Ag4Al3 (space group R3), neutral H interstitial, 28-atom cell by r2SCAN => average DOS within approximately ±0.4 eV of the Fermi level 0.276 states/eV per atom
wolframite NiWO$_{4}$, point defect Se$_\text{O}$ (next to 1 Ni and 2 W), 1-in-16 replacement by r2SCAN (remark: not the ground state) => unit cell dimension a 4.804 Å, lattice constant b 5.799 Å, cell parameter along the c axis 5.034 Å, ⟨d⟩ from the doped site to its 3 NNs 2.482 Å, relative change in volume per atom 9.218 %
GaAl2As3 (space group Cmc21), neutral Ga vacancy, 72-atom cell by r2SCAN => avg. 1NN radial relaxation around the defect (+ outward, − inward) -0.080 Å, displacement d$_{max}$ of the most displaced host atom 0.150 Å
Ta2NbB6 (space group P-31m), Zr substituting for Ta, 1 in 6 by HISS => average DOS within approximately ±0.4 eV of the Fermi level 0.255 states/eV per atom
ordered Mg$_{0.5}$Cd$_{0.25}$Zn$_{0.25}$Te (space group R3m), neutral point defect Te$_\text{Cd}$, 32-atom simulation cell, with respect to the elemental phases by HSE06 => formation energy 2.76 eV
Cl1 Cr1 O1, point defect N$_\text{O}$ in a sheet, 25% N doping by HSE06 => computed largest energy gap near the Fermi level 1.722 eV, computed occupied-unoccupied gap 1.168 eV, cell spin magnetic moment 11 Bohr magnetons, highest spin moment of any atom 2.835 Bohr magnetons
Co7Ag (space group P1), Au substituting for Ag, 1 in 4 by PBEsol => energy of substitution -0.51 eV
Ba4 Ga1 O1 (space group Pmn2$_{1}$), (110) facet, film thickness 12.4 Å by HSE06 => average DOS within approximately ±0.2 eV of the Fermi level 0.695 states/eV per atom
Ag2 Au1 In1 (space group P4/mmm), neutral point defect v$_\text{Au}$, 32-atom supercell by PBEsol => average DOS within approximately ±0.4 eV of the Fermi level 0.313 states/eV per atom
Cd1 Hg2 S3 (space group C2), point defect Ga$_\text{Hg}$, 1-in-8 replacement by MACE-MPA-0+D3(BJ) (machine-learned potential) => energy of substitution -0.83 eV
monoclinic wolframite-type CuWO$_{4}$ (space group P2/c) by HSEsol (remark: not the ground state) => highest spin moment of any atom 0.782 Bohr magnetons [measured: CuWO4 (P-1): ordered moment 0.67 μB (for Cu)]
Cd1 Pb2 Te3 (space group P$\bar{3}$m1), neutral point defect v$_\text{Te}$ (next to 3 Cd and 3 Pb), 24-atom simulation cell, with respect to the elemental phases by PET-OMat-S (machine-learned potential) => formation energy 1.49 eV
Ca6SnO8 (space group Fm-3m), Fe substituting for Sn, 1 in 4 by RS-DDH (remark: doubtful) => computed largest energy gap near the Fermi level 3.845 eV
As1 S1 (space group C2/m), point defect Br$_\text{S}$, 1-in-24 replacement by r2SCAN+D3(BJ) => energy of substitution 1.15 eV
beta-Sr$_{2}$SiO$_{4}$ (space group P2$_{1}$/c), point defect Re$_\text{Sr}$ (17-fold site), 1-in-16 replacement by MS-PBEl => computed occupied-unoccupied gap 1.099 eV
Ag1 Al6 Pt1 Ru1 (space group P4mm) by r2SCAN => unit cell dimension a 4.313 Å, cell parameter along the c axis 8.558 Å, ρ$_{calc}$ 5.902 g/cm³, avg. NN distance r$_{NN}$ 2.549 Å, avg. distance from Ag to its 10 NNs 2.684 Å
Ca1 Sb1 Sn2 (space group P4/mmm), neutral point defect Sb$_\text{Sn}$, 32-atom supercell by vdW-DF3-opt2 => average DOS within approximately ±0.4 eV of the Fermi level 0.516 states/eV per atom
Sr4Au2N (space group I4/mmm), (001) surface, 15.7 Å film by PBEsol => electron work function 2.62 eV
PtCu6 (space group R-3), (11-20) surface, 10.2 Å film by MEAM (force field) => surface energy σ 1.48 J/m²
Bi2 Mg1 Sr2 (space group Cmc2$_{1}$) by PET-MAD-S 1.6 (machine-learned potential) => min. optical phonon freq. at Γ (imag. as negative) 46.64 cm^-1
Pd1 S4 U2 (space group Fdd2), point defect Pt$_\text{Pd}$, 1-in-4 replacement by HLE17 (remark: doubtful: the moment doesn't fit the electron count, so bands are partly filled on this k-mesh) => cell spin magnetic moment 18.11 Bohr magnetons, highest spin moment of any atom 2.487 Bohr magnetons
Ge6 Mo1 Ti2 (space group C222), (001) facet, film thickness 6.7 Å by PBEsol => computed electronic band gap 0.00 eV
Y2IrNi3 (space group R-3m), Au substituting for Ir, 1 in 4 by BLYP (remark: doubtful: it includes the strain energy of another functional's geometry) => energy of substitution 0.69 eV
VMnCoSi (space group F-43m) by r2SCAN (remark: doubtful) => average DOS within approximately ±0.2 eV of the Fermi level 0.528 states/eV per atom, mean magnitude of the group velocity on the Fermi surface 2.526 10⁵ m/s, spin polarisation of the electronic states near the Fermi level 99.22 %, highest spin moment of any atom 0.988 Bohr magnetons